Compound	Symmetry	observed	Method	Magnetization M [Bohr magnetons per atom]
CePdGa6	P4/mmm	saturation moment per atom = 0.1375 μB (layered tetragonal, single crystal, in a saturating field, 2 K, SQUID magnetization)	MS2	0.09